compound, space group, case, experiment, theory, remark, calculated E_g (direct) [eV]
wurtzite AlP, P63mc, -3.6% biaxial strain in the (11-20) plane, unstrained AlP (F-43m): smallest direct gap = 3.6 eV (298 K), DFT-LDA, -, 1.908
gallium aluminum phosphide (Ga2AlP3), P3m1, (0001) plane strained biaxially by +1.2%, -, PBE0@PBE, -, 2.990
GeSnSe4, -, atomically thin sheet, -, DFT (PBEsol), -, 0.370
lanthanum lutetium scandium oxide (La4LuSc3O12), P-1, uniaxial [001] strain of -1%, -, HSE06 hybrid DFT, -, 5.830
Mg3CdZn2O6, Cm, +2% biaxial strain in the (001) plane, -, DFT (PBE), -, 1.366
Be2BiI, P3m1, -, -, r2SCAN+D4, -, 0.286
lead tin selenide (Pb2SnSe3), P-3m1, -, "Pb2SnSe3 (alloy, Fm-3m): band gap = 0.1 eV (film, doped, 2 K, infrared Landau-level magneto-spectroscopy)", DFT (PBEsol), doubtful: the gap is so narrow that the bands may be crossed or inverted, 0.035
Hf4S5Se3, -, atomically thin sheet, -, DFT (PBE), -, 0.777
Cd2SeSO8, Amm2, (001) plane strained biaxially by +0.8%, -, HSE06@PBE, -, 4.057
8H-ZnS, P63mc, -1.5% biaxial strain in the (10-10) plane, "unstrained ZnS (8H, P63mc): band gap = 3.83 eV", HSE03, -, 3.091
Ba2LaAg5S6, C2/m, +1.2% biaxial strain in the (001) plane, -, HSE06@PBE, -, 2.633
lithium bismuth chloride (LiBiCl6), R-3, "+2% [0001] uniaxial strain, lateral dimensions fixed", -, HSE06+D3(BJ), -, 1.833
yttrium niobium oxide (YNbO4), P-4m2, at 2 GPa, "YNbO4 (monoclinic fergusonite, C2/c) at ambient pressure: band gap = 4.55 eV (powder, UV-vis diffuse reflectance)", rVV10, -, 2.159
SnGeO4, Pmn2_1, -, -, mBJ, -, 2.752
pre-perovskite PbTiO3, I4/m, +2.25% biaxial strain in the (001) plane, -, PBE0, -, 4.229
In2Ga2SSe3, -, "sheet, -0.75% biaxial strain in its plane", -, HSE06@PBE, -, 2.774